DFT results

Q: What does DFT (PBEsol) give for Ru3NiAl6 (space group Amm2, No. 38)?
A: The N(E) within ~0.4 eV of EF is 0.339 states/eV per atom.

Q: What does AM05 give for Mg5HfAg4 (space group P4/mmm, No. 123)?
A: The N(E) within ~0.4 eV of EF is 0.452 states/eV per atom.

Task: estimate the HSE12s result for a neutral S vacancy (next to 2 Cu and 1 S) in AgCuS6 (space group P-1) (32-atom cell).
Answer: N(E) within ~0.4 eV of EF 0.272 states/eV per atom

Task: estimate the vdW-DF-cx result for Ir substituting for Co in B2 CoGa (space group Pm-3m) (1 in 16).
Answer: N(E) within ~0.4 eV of EF 0.591 states/eV per atom, spin polarisation of the electronic states near the Fermi level 4.11 %, total spin moment per cell 1.125 Bohr magnetons and largest atomic spin magnetic moment 0.204 Bohr magnetons

Task: estimate the hybrid DFT (HSE06) result for a sulfur substitutional on bismuth (S(Bi)) in InBi (space group P4/nmm, No. 129) (1 of 16 replaced).
Answer: N(E) within ~0.4 eV of EF 0.243 states/eV per atom

Task: estimate the DFT (PBEsol) result for TaW5As6 (space group Amm2, No. 38).
Answer: N(E) within ~0.4 eV of EF 0.559 states/eV per atom and alloy formation enthalpy from the Cmcm parent compounds WAs and TaAs 11.15 meV/atom

Task: estimate the HSE03 result for Au substituting for Ni (5-fold site) in YNi3Si3 (space group I4/mmm) (1 in 12).
Answer: N(E) within ~0.4 eV of EF 0.296 states/eV per atom

Q: What does DFT (PBEsol) give for a phosphorus substitutional on nitrogen (P(N)) in Zr6N (space group C2/m, No. 12) (1 of 4 replaced)?
A: The N(E) within ~0.4 eV of EF is 0.978 states/eV per atom.

Q: What does HSEsol give for a lutetium substitutional on barium (Lu(Ba)) in Ba2Nb5O9 (space group P4/mmm, No. 123) (1 of 4 replaced)?
A: The N(E) within ~0.4 eV of EF is 0.164 states/eV per atom.

Task: estimate the PBEsol+SOC result for AlB2-type CrB2 (space group P6/mmm, No. 191).
Answer: N(E) within ~0.4 eV of EF 0.720 states/eV per atom, largest atomic spin magnetic moment 1.148 Bohr magnetons and largest orbital moment magnitude on any atom 0.017 Bohr magnetons
In experiments on it, the ordered moment is 0.5 μB (hexagonal C32 (AlB2-type), single crystal, for Cr, neutron scattering).

Task: estimate the SOGGA result for Bi substituting for Mo in A15 Mo3Si (space group Pm-3n) (1 in 24).
Answer: N(E) within ~0.4 eV of EF 0.530 states/eV per atom

Task: estimate the DFT (r2SCAN) result for Ir4Cu3Ni (space group Fmm2).
Answer: N(E) within ~0.4 eV of EF 0.974 states/eV per atom and alloy formation enthalpy from the Pmmn parent compounds IrNi and IrCu 8.802 meV/atom

Q: What does DFT (LDA) give for a neutral zirconium vacancy (V(Zr)) in ZrCo4P2 (space group P42/mnm, No. 136) (28-atom supercell)?
A: The N(E) within ~0.4 eV of EF is 1.080 states/eV per atom, the total spin moment per cell is 0.004 Bohr magnetons and the largest atomic spin magnetic moment is 0.003 Bohr magnetons.

Q: What does SCAN+rVV10 give for a neutral magnesium-on-lanthanum antisite defect (Mg(La)) in MgLaRh4 (space group F-43m, No. 216) (24-atom supercell)?
A: The N(E) within ~0.4 eV of EF is 0.805 states/eV per atom.

Task: estimate the DFT (LDA) result for a cobalt substitutional on palladium (Co(Pd)) in Fe3Pd4Ni (space group C2/m, No. 12) (1 of 16 replaced).
Answer: N(E) within ~0.4 eV of EF 0.883 states/eV per atom, spin polarisation of the electronic states near the Fermi level -57.34 %, total spin moment per cell 44.48 Bohr magnetons and largest atomic spin magnetic moment 3.016 Bohr magnetons

Q: What does HISS give for a tantalum substitutional on niobium (Ta(Nb)) (site 1 of 2) in Nb2WMo4 (space group R3m, No. 160) (1 of 8 replaced)?
A: The N(E) within ~0.4 eV of EF is 0.361 states/eV per atom.

Task: estimate the r2SCAN+rVV10 result for Ni substituting for Pd (site 3 of 7) in Pd13Cu3 (space group Amm2) (1 in 26).
Answer: N(E) within ~0.4 eV of EF 1.210 states/eV per atom, spin polarisation of the electronic states near the Fermi level -20.45 %, total spin moment per cell 6.064 Bohr magnetons and largest atomic spin magnetic moment 1.161 Bohr magnetons

Q: What does DFT (r2SCAN) give for V4GeSiN2 (space group P-6m2)?
A: The N(E) within ~0.4 eV of EF is 0.742 states/eV per atom.

Q: What does SOGGA give for A15 V3Pd?
A: The N(E) within ~0.4 eV of EF is 1.326 states/eV per atom.

Task: estimate the DFT (PBEsol) result for a mercury substitutional on copper (Hg(Cu)) (4-fold site) in Cu3InO6 (space group C2/m, No. 12) (1 of 9 replaced) (remark: doubtful: the cells may be in different spin or electronic states, so their differences needn't come from the stated change).
Answer: N(E) within ~0.4 eV of EF 0.570 states/eV per atom and spin polarisation of the electronic states near the Fermi level 0.03 %

Q: What does DFT (PBEsol) give for a lithium substitutional on germanium (Li(Ge)) in Ti5Ge3 (space group P63/mcm, No. 193) (with 8.33% lithium)?
A: The N(E) within ~0.4 eV of EF is 0.801 states/eV per atom.

Q: What does optPBE-vdW give for Mn8FeNi3As4 (space group P-43m, No. 215)?
A: The N(E) within ~0.4 eV of EF is 0.885 states/eV per atom, the spin polarisation of the electronic states near the Fermi level is 22.20 % and the largest atomic spin magnetic moment is 2.781 Bohr magnetons.

Task: estimate the rev-vdW-DF2 result for BaMg2PtAu (space group Fmm2, No. 42).
Answer: N(E) within ~0.4 eV of EF 0.409 states/eV per atom

Q: What does rMS-RPBEl give for CaLaPt4Sn2 (space group P-6m2, No. 187)?
A: The N(E) within ~0.4 eV of EF is 0.491 states/eV per atom.

Task: estimate the rev-vdW-DF2 result for As substituting for Te (site 2 of 4) in HfTiTe4 (space group P-3m1) (1 in 24).
Answer: N(E) within ~0.4 eV of EF 0.393 states/eV per atom

Task: estimate the r2SCAN+SOC result for Hf substituting for Ta in TaNb2Ge6 (space group C222) (1 in 4).
Answer: N(E) within ~0.4 eV of EF 0.313 states/eV per atom

Q: What does hybrid DFT (HSE06) give for a neutral Ta vacancy (site 4 of 5) in Zr3Ta5C8 (space group Cm) (48-atom cell)?
A: The N(E) within ~0.4 eV of EF is 0.205 states/eV per atom.

Task: estimate the DFT (PBEsol) result for Zr substituting for Ti in TiSi (space group Cmmm) (1 in 16).
Answer: N(E) within ~0.4 eV of EF 0.595 states/eV per atom

Task: estimate the optB88-vdW result for NbMo7 (space group R-3m, No. 166).
Answer: N(E) within ~0.4 eV of EF 0.575 states/eV per atom

Q: What does MS2 give for a neutral platinum vacancy (V(Pt)) (site 3 of 4) in Pt9Cu2In (space group P4/mmm, No. 123) (24-atom supercell)?
A: The N(E) within ~0.4 eV of EF is 0.854 states/eV per atom.

Task: estimate the OFR2 result for CaYO4 (space group Cm).
Answer: N(E) within ~0.4 eV of EF 0.835 states/eV per atom

Q: What does r2SCAN+rVV10 give for neutral interstitial oxygen (O(i)) in MnPd3 (space group P63/mmc, No. 194) (24-atom supercell)?
A: The N(E) within ~0.4 eV of EF is 0.727 states/eV per atom, the spin polarisation of the electronic states near the Fermi level is -10.80 %, the total spin moment per cell is 29.45 Bohr magnetons and the largest atomic spin magnetic moment is 4.255 Bohr magnetons.